{"formula": "β-MoGe2", "sg": "I4/mmm, #139", "case": "at p = 3 GPa", "xc": "PBEsol", "remark": "without LO-TO splitting", "highest optical phonon frequency at Γ [cm^-1]": 274}
{"formula": "hexagonal Ge2 Ru6 Si1", "sg": "P-6, #174", "xc": "PBEsol", "volume per atom [Å^3/atom]": 13.8}
{"formula": "RuCo", "sg": "P3m1", "xc": "PBEsol", "ΔE_f [eV atom⁻¹]": 0.13}
{"formula": "tetragonal Mn1 V1 Zn6", "sg": "P4/mmm, #123", "case": "(001)-plane biaxial strain: -0.8%", "xc": "AM05", "remark": "doubtful", "density of states N(E) averaged over approximately E_F ± 0.2 eV [states/eV per atom]": 0.415, "spin polarisation near the Fermi level [%]": -1.85, "largest atomic spin magnetic moment [Bohr magnetons]": 2.451}
{"formula": "Hg4ZnS5", "sg": "R3m", "case": "-1.6% biaxial strain in the (10-10) plane", "xc": "PBE", "a-axis length [Å]": 4.190, "c-axis lattice parameter [Å]": 50.39, "crystal density [g/cc]": 6.801, "average distance from each atom to its closest neighbor [Å]": 2.501, "d_min(S–first shell) [Å]": 2.333, "distance from S to its farthest first-shell neighbor [Å]": 2.571}
{"formula": "hexagonal Al1 V1", "sg": "P-6m2, #187", "xc": "PBEsol", "density of states N(E) averaged over approximately E_F ± 0.2 eV [states/eV per atom]": 0.698, "average Fermi velocity [10⁵ m/s]": 3.611}
{"formula": "Mo6SnS8 Chevrel phase", "xc": "GFN1-xTB (tight binding)", "volume per atom [Å^3/atom]": 18.7, "expt.": "volume 18.54 Å³/atom (diffraction)"}
{"formula": "LaIn2BO6", "sg": "R32", "xc": "MACE-MPA-0 (machine-learned potential)", "ΔE_f [eV atom⁻¹]": -2.08}
{"formula": "rock-salt NbN", "xc": "SCAN", "remark": "doubtful: it includes the strain energy of another functional's geometry", "ΔE_f [eV atom⁻¹]": -1.09, "expt.": "NbN (phase not stated): formation enthalpy -246.86 kJ/mol (298 K)"}
{"formula": "SnGeSi2O8", "sg": "Cmmm", "xc": "HSE03", "calculated min. direct gap [eV]": 3.760}
{"formula": "orthorhombic Ag5 Cu1 Sn2", "sg": "Pmm2, #25", "case": "+6.75% shear, axes [010] and [100]", "xc": "optB88-vdW", "density of states N(E) averaged over approximately E_F ± 0.2 eV [states/eV per atom]": 0.293}
{"formula": "hexagonal C2 Ta1 V1", "sg": "P-6, #174", "xc": "PBEsol", "remark": "doubtful: it includes the strain energy of another functional's geometry", "ΔE_f [eV atom⁻¹]": -0.05}
{"formula": "cubic In2 Li1 Mg1", "sg": "F-43m, #216", "case": "at p = 3 GPa", "xc": "PBEsol", "density of states N(E) averaged over approximately E_F ± 0.2 eV [states/eV per atom]": 0.471, "average Fermi velocity [10⁵ m/s]": 9.111}
{"formula": "Pt1 Se6 Sn1 Zr1", "case": "2D slab", "xc": "LDA", "calculated band gap [eV]": 0.64}
{"formula": "β′-ZnAg", "sg": "Pm-3m, #221", "xc": "WC", "ν_VRH": 0.381}
{"formula": "10H-ZnS", "case": "initial structure: P63mc", "xc": "r2SCAN", "volume per atom [Å^3/atom]": 19.6, "expt.": "volume 19.76 Å³/atom (10-layer polytype, diffraction)"}
{"formula": "trigonal Al2 N1 P1", "sg": "P3m1, #156", "xc": "r2SCAN+rVV10", "volume per atom [Å^3/atom]": 14.9}
{"formula": "orthorhombic Bi1 Ga1 Zr2", "sg": "Amm2, #38", "case": "+4.5% shear, axes [001] and [010]", "xc": "PET-MAD-S 1.6 (machine-learned potential)", "elastic strain energy [meV/atom]": 5.199, "shear stress component [GPa]": 1.609}
{"formula": "tetragonal In5 P4 Sb1", "sg": "I-4, #82", "xc": "PBEsol", "a-axis length [Å]": 9.481, "c-axis lattice parameter [Å]": 6.007, "crystal density [g/cc]": 5.042, "average distance from each atom to its closest neighbor [Å]": 2.572}
{"formula": "tetragonal Mn2 Si2 Sm1", "sg": "I4/mmm, #139", "xc": "LAK", "remark": "doubtful: it includes the strain energy of another functional's geometry", "ΔE_f [eV atom⁻¹]": -0.23}
{"formula": "monoclinic Co2 Ir1 Pt1 Si4", "sg": "Pm, #6", "xc": "SCAN", "calculated band gap [eV]": 0.00}
{"formula": "rhombohedral F6 Ge1 Pt1", "sg": "R-3m, #166", "xc": "PBE", "remark": "doubtful", "hole effective mass m_h* harmonically averaged over directions [m₀]": 2.629}
{"formula": "chalcopyrite CuGaSe2", "xc": "PBE", "remark": "doubtful: the gap is so narrow that the bands may be crossed or inverted", "calculated min. direct gap [eV]": 0.026, "expt.": "band gap 1.73 eV (chalcopyrite, low temperature)"}
{"formula": "tetragonal Lu2 Pb1 Pd2", "sg": "P4/mbm, #127", "xc": "PBEsol", "ΔE_f [eV atom⁻¹]": -0.81}
{"formula": "trigonal Mo2 S10 Sn2 Zr1", "sg": "P-3m1, #164", "xc": "LDA", "density of states N(E) averaged over approximately E_F ± 0.4 eV [states/eV per atom]": 0.364, "largest atomic spin magnetic moment [Bohr magnetons]": 0.000}
{"formula": "orthorhombic Rh1 Ru7", "sg": "Amm2, #38", "case": "+3.6% shear, axes [001] and [100]", "xc": "GFN1-xTB (tight binding)", "elastic strain energy [meV/atom]": 7.592, "shear stress component [GPa]": 4.811}
{"formula": "In3GaTe2Se2", "sg": "C2", "case": "-2.4% uniaxial strain along [001]", "xc": "SevenNet-0 (machine-learned potential)", "volume per atom [Å^3/atom]": 30.5}
{"formula": "monoclinic Cd1 Se2 Te2 Zn3", "sg": "Pm, #6", "xc": "Stillinger-Weber (force field)", "lowest ω_opt(Γ) (< 0 if imaginary) [cm^-1]": 63.29}
{"formula": "orthorhombic Ni1 Pt1 Si2", "sg": "Pmc21, #26", "case": "(001)-plane biaxial strain: -2.25%", "xc": "PBEsol", "density of states at the Fermi level [states/eV per atom]": 0.243}
{"formula": "cubic Bi1 O6 Ru1 Sr2", "sg": "Fm-3m, #225", "xc": "PBEsol", "remark": "not the ground state", "largest atomic spin magnetic moment [Bohr magnetons]": 1.984}
{"formula": "face-centered cubic Al", "xc": "PBE", "volume per atom [Å^3/atom]": 16.5, "expt.": "volume 16.41 Å³/atom (diffraction)"}
{"formula": "tetragonal O2 Pb1 S1 Sn1", "sg": "I4mm, #107", "xc": "PBEsol", "volume per atom [Å^3/atom]": 16.7}